First-principles data

Ga₂TeS (space group #186), +0.8% biaxial strain in the (0001) plane by MACE-MPA-0+D3(BJ) (machine-learned potential) (remark: without LO-TO splitting) → ω_max(Γ) 284 cm⁻¹
H (space group #205), at 3 GPa by PET-OMAD-S+D3(BJ) (machine-learned potential) (remark: without LO-TO splitting) → ω_max(Γ) 4097 cm⁻¹; vs lab value: H2 (P63/mmc) at ambient pressure: highest zone-centre phonon 4150 cm⁻¹ (coherent Raman spectroscopy of the Q1(0) vibron)
In₂Te₅ (space group #12) by HSE06+D3(BJ) (remark: without LO-TO splitting) → ω_max(Γ) 211 cm⁻¹
Na2TlPS4 (space group I-42m) by MACE-MPA-0 (machine-learned potential) (remark: without LO-TO splitting) → ω_max(Γ) 496 cm⁻¹
AlAgSe₂ (space group #156), +1.5% uniaxial strain along [1-100], other dimensions held by PBE0 (remark: without LO-TO splitting) → ω_max(Γ) 362 cm⁻¹
wulfenite (MoPbO₄) (space group #88) by DFT (r2SCAN) (remark: without LO-TO splitting) → ω_max(Γ) 884 cm⁻¹; vs lab value: highest zone-centre phonon 876 cm⁻¹ (tetragonal wulfenite, powder, Raman spectroscopy)
black P (space group #64), +4.5% shear strain between [100] and [001] by optPBE-vdW (remark: without LO-TO splitting) → ω_max(Γ) 454 cm⁻¹; vs lab value: unstrained P (orthorhombic A17 black phosphorus, Cmce): highest zone-centre phonon 467 cm⁻¹ (Raman)
Sn₂TlMn₃Ti₆ (space group #65) by DFT (r2SCAN) (remark: without LO-TO splitting) → ω_max(Γ) 301 cm⁻¹